DFT results

At the rev-vdW-DF2 level, CuFeOS [P4/nmm, no. 129] shows a ΔEf of -0.51 eV per atom. According to LDA, Ti₆SnSb [P6̄m2, no. 187] (at 7.5 GPa) has an atomic volume of 16.1 Å3/atom. At the HSE06@PBE level, Cs2Pb2Br3I3 [Pmm2] (on the lattice of Cs2Pb2Cl3I3) shows a calculated E_gap of 1.93 eV. When Cs2Pb2Br3I3 (alloy, Pnma) is measured, the band gap is 2.17 eV (film, 295 K, optical absorption). According to PET-OMAD-S (machine-learned potential), hexagonal tantalum disilicide (-3% uniaxial strain along [1-100]) has an atomic volume of 14.0 Å3/atom. In the lab, unstrained TaSi2 (P6422) shows a volume of 14.47 Å³/atom (diffraction). At the PET-MAD-S 1.6 (machine-learned potential) level, a sheet of Sc2SeTe2 (+3% uniaxial strain in its plane, at right angles to a shortest lattice vector) shows an energy difference ΔE with respect to the unstrained lattice of 5.544 meV per atom and a uniaxial stress (tension positive) of 2.020 N/m. At the WC level, a 2D sheet of ordered GeS₀.₅Se₀.₅ shows an ionisation energy of 4.40 eV. At the PBEsol level, Fe₂CoAg [Pmmm, no. 47] shows a net magnetization of 1.69 μ_B/atom. According to GLLB-SC, 2H-tungsten diselenide (-3% biaxial strain in the (0001) plane) has a calculated Eg^dir of 2.018 eV. Experimentally, unstrained WSe2 (2H, P63/mmc) has a smallest direct gap of 1.78 eV (single crystal, 117 K, A exciton series limit, n = 2 to 5, thickness above 200 nm, exciton absorption series). At the PET-OMat-S (machine-learned potential) level, Cu5NiSn2 [Amm2] (-1% biaxial strain in the (010) plane) shows an atomic volume of 14.0 Å3/atom. At the PET-OMat-S (machine-learned potential) level, ordered Ga₀.₅Al₀.₅N [P3m1, no. 156] (-2% biaxial strain in the (0001) plane) (remark: without LO-TO splitting) shows a maximum zone-center phonon frequency (no LO-TO splitting) of 706 1/cm. At the PBEsol level, Ti₂NbVO₈ [Cm, no. 8] shows a ΔEf of -2.84 eV per atom. At the PBE level, Mg2AlVO6 [Cc] shows a mean distance between the aluminum site and the 4 closest atoms of 1.803 Å.